DFT results

Compound; Symmetry; Case; Method; Remark; Result; experimental value
1T-hafnium diselenide; -; two-dimensional structure, 2-layer stack; PBE; -; calculated minimum vertical band gap 1.506 eV; bulk HfSe2 (1T, P-3m1): smallest direct gap = 2.02 eV (reflectivity)
BiBaLi; P6̄2m; (101̄0) surface plane, thickness t = 7.3 Å; HSE06@PBE; -; calculated minimum vertical band gap 0.881 eV; -
MoNbSSe₃; P3m1; neutral sulfur vacancy defect (VS), 24-atom supercell, referenced to the pure elements; PET-MAD-S 1.6 (machine-learned potential); doubtful: it includes the strain energy of another functional's geometry; energy of formation 3.08 eV; -
Co2Ni3; Immm; (001) surface, 18.4 Å film; LDA; doubtful: it includes the strain energy of another functional's geometry; surface energy σ 3.25 J/m^2; -
ZnSiN2; R3m; -; PW91; -; calculated energy gap 0.87 eV; -
titanium monosilicide (TiSi); Cmmm; (100) surface plane, thickness t = 7.3 Å; vdW-DF-cx; -; work function φ 3.66 eV; -
AgCo; P6̄m2; (112̄0) surface plane, thickness t = 8.1 Å; PBE; -; magnetization M 0.85 μB/atom; -
AlGaP₂; Pmn2₁; neutral phosphorus vacancy defect (VP) (next to 1 Al and 3 Ga), (001) biaxial strain ε = +1.5%, 32-atom cell, relative to the pure elements; r²SCAN; doubtful: it includes the strain energy of another functional's geometry; energy of formation 4.18 eV; -
PtCoGeSi; P2₁; (100) surface plane, thickness t = 14.4 Å; MS2; doubtful: it includes the strain energy of another functional's geometry; surface energy σ 0.99 J/m^2; -
Ni₃Pt; -; slab cut parallel to the (111) plane, t ≈ 8 Å, outermost Pt atoms replaced with Mn; PBE; -; "average nearest-neighbor distance 2.522 Å; z_max − z_min of the atomic positions 6.385 Å; nearest-neighbour distance from a substitution site to the rest of the slab 2.586 Å"; -
face-centered cubic gold; -; (111) surface plane, thickness t = 11.8 Å; PBEsol; -; "average nearest-neighbor distance 2.885 Å; film thickness t from the outermost nuclear positions 9.470 Å; minimum distance between any two atoms 2.884 Å"; -
zirconium disilicide (ZrSi₂); Cmcm; (001) surface plane, thickness t = 3.7 Å; r²SCAN; -; work function φ 4.24 eV; ZrSi2 (Cmcm): work function = 3.95 eV
brucite-type H₂NiO₂; -; -; HSE06; -; magnetization M 0.40 μB/atom; -
Pt3Cd; Pm-3m; -; PBEsol; -; density of states within about 0.2 eV of the Fermi energy 0.981 states/eV per atom; -
tantalum arsenide (TaAs); I4₁md; (100) surface plane, thickness t = 5.1 Å; PBEsol; -; work function φ 4.73 eV; -
KSbO3; R-3; (11-20) surface, 8.2 Å film; PBE+D3(BJ); doubtful: it includes the strain energy of another functional's geometry; surface energy σ 0.84 J/m^2; -
Sr₃LiSbO₆; R3̄c; manganese incorporated on the lithium sublattice (MnLi), site fraction 1/4; r²SCAN; doubtful: the moment doesn't fit the electron count, so bands are partly filled on this k-mesh; "calculated widest gap in the density of states around EF 2.092 eV; calculated energy of the lowest unoccupied state relative to the highest occupied state 0.000 eV"; -
Sb4S3Te3; C2/m; sheet, 1 layer; HSE06@PBE; -; calculated minimum vertical band gap 1.295 eV; -
Ge₃Si₃N₈; P6̄; carbon incorporated on the nitrogen sublattice (CN) (next to 1 Ge and 2 Si), doped with 12.5% carbon; SCAN; -; "net spin magnetic moment per cell 1 μB; highest spin moment of any atom 0.254 μB"; -
WN; P63mc; (10-10) surface, 10.0 Å film; RPBE; -; work function φ 4.62 eV; WN (phase not stated): work function = 5 eV
GaIn₃PAs₃; Pmm2; neutral indium on the gallium site (InGa), supercell of 32 atoms; PBEsol; -; calculated energy of the lowest unoccupied state relative to the highest occupied state 0.019 eV; -
wurtzite BP; P63mc; (10-10) surface, 8.3 Å film; PBE+D3(BJ); doubtful: it includes the strain energy of another functional's geometry; surface energy σ 1.91 J/m^2; -
SnHfO₄; Pmma; -; revTPSS; -; "calculated widest gap in the density of states around EF 3.201 eV; calculated energy of the lowest unoccupied state relative to the highest occupied state 3.201 eV"; -
WZrN₂; P6̄m2; (112̄0) surface plane, thickness t = 5.5 Å; SevenNet-l3i5 (machine-learned potential); -; surface energy σ 0.63 J/m^2; -
Ru4RhCoAl6; P4mm; -; MACE-MPA-0 (machine-learned potential); -; "VRH shear modulus G 127.9 GPa; Young's modulus (Voigt–Reuss–Hill average) 316.1 GPa; elastic tensor component C11 368.5 GPa; elastic tensor component C12 114.4 GPa; elastic tensor component C13 111.1 GPa; elastic tensor component C33 380.9 GPa"; -
ReMoNbS₆; Cm; two-dimensional structure, 3-layer stack; LDA; doubtful; electron affinity (EA) 4.78 eV; -
PbTaS₂; P6₃/mmc; niobium incorporated on the tantalum sublattice (NbTa), doped with 25% niobium; PBEsol; -; average distance from the dopant site to its 6 nearest neighbors 2.463 Å; -
Ga₂SeS; P6̄m2; germanium incorporated on the gallium sublattice (GeGa) (next to 1 Ga and 3 S), site fraction 1/16; MACE-MPA-0+D3(BJ) (machine-learned potential); -; energy of substitution 1.16 eV; -
rocksalt lanthanum arsenide; Fm3̄m; -; PBE; -; density of states within about 0.4 eV of the Fermi energy 0.151 states/eV per atom; -
rocksalt magnesium telluride; -; (110) surface plane, thickness t = 12.5 Å; r²SCAN; -; "average nearest-neighbor distance 2.827 Å; film thickness t from the outermost nuclear positions 10.86 Å; minimum distance between any two atoms 2.768 Å"; -
NiCoSi₄; Pmmn; -; MACE-MPA-0 (machine-learned potential); -; volume per atom 13.2 A^3/atom; -
HfSeTe; -; sheet; LDA; -; density of states within about 0.4 eV of the Fermi energy 0.240 states/eV per atom; -